DFT results

CdZn5S4Se2 (space group P3m1) (+3.38% shear strain between [11-20] and [1-100]) was studied in DFT-HSE06, where its computed electronic band gap equals 1.75 eV.
Within DFT-HSE06, orthorhombic AgO2Pd (space group Pmmm, #47) is found to have a computed electronic band gap of 0.00 eV.
rhombohedral HgP2Rb4 (space group R-3m, #166) was studied in BEEF-vdW, where its computed electronic band gap equals 0.67 eV.
Within DFT-HSE06, CaCl2-type ruthenium dioxide (space group Pnnm, #58) is found to have a computed electronic band gap of 0.00 eV. When RuO2 (rutile, P42/mnm) is measured, the band gap is 0 eV (metallic, no gap).
CoNiCuAl2 (space group P3m1) (+4.5% shear strain between [0001] and [1-100]) was studied in DFT-PBEsol, where its computed electronic band gap equals 0.00 eV.
Within rSCAN, tetragonal CuNbNiTa (space group P4mm, #99) is found to have a computed electronic band gap of 0.00 eV.
Within DFT-HSE06, orthorhombic GaTaV (space group Imma, #74) is found to have a computed electronic band gap of 0.00 eV.
Within B1WC, trigonal NaRhS2 (space group P-3m1, #164) is found to have a computed electronic band gap of 2.05 eV.
Within HSE12, cubic Mn3Rh (space group Pm-3m, #221) is found to have a computed electronic band gap of 0.00 eV.
Within r2SCAN+rVV10, TaRuN (space group P4/nmm) is found to have a computed electronic band gap of 0.00 eV.
tetragonal LaMgNO (space group P4/mmm, #123) was studied in r2SCANh, where its computed electronic band gap equals 1.26 eV.
rhombohedral AlBaCu2 (space group R-3m, #166) (ε = +2.25% along [0001], all other strain components zero) was studied in DFT-HSE06, where its computed electronic band gap equals 0.00 eV.
RbKCaH4 (space group I4mm) was studied in DFT-HSE06, where its computed electronic band gap equals 4.49 eV.
Within DFT-HSE06, o-hafnium oxide (space group Pca2_1, #29) (-3% [001] uniaxial strain) is found to have a computed electronic band gap of 6.14 eV. Measurements on unstrained HfO2 (monoclinic, P21/c) find a band gap of 5.31 eV (powder, 300 K, diffuse reflectance).
Within r2SCAN+SOC, tetragonal CuLu3Sb2Te2 (space group P-4m2, #115) is found to have a computed electronic band gap of 1.05 eV.
CaZrGeO5 (space group C2/c) was studied in DFT-PBEsol, where its computed electronic band gap equals 3.78 eV.
orthorhombic Cd2HgMgTe4 (space group Pmm2, #25) was studied in MS-B86bl, where its computed electronic band gap equals 0.77 eV.
YSi2TaO8 (space group I-4m2) was studied in GW (G0W0@r2SCAN), where its computed electronic band gap equals 5.49 eV.
trigonal Cd5Te6Zn (space group P3m1, #156) was studied in B3LYP+SOC, where its computed electronic band gap equals 1.46 eV.
hexagonal AsC2GaTa4 (space group P-6m2, #187) was studied in DFT-r2SCAN, where its computed electronic band gap equals 0.00 eV.
tetragonal NiSn4 (space group I4/mmm, #139) (+2.4% biaxial strain parallel to (001), zero out-of-plane strain) was studied in DFT-HSE06, where its computed electronic band gap equals 0.00 eV.
Within PBE0, rhombohedral BaCa2O6Se (space group R-3, #148) (+2% (0001) biaxial strain) is found to have a computed electronic band gap of 5.18 eV.
Within sX-LDA, Ni2In-type calcium fluoride is found to have a computed electronic band gap of 8.37 eV. Experiment gives CaF2 (Fm-3m) a band gap of 12.2 eV.
Within r2SCAN50, tetragonal SeSr2Te (space group P4/mmm, #123) is found to have a computed electronic band gap of 4.96 eV.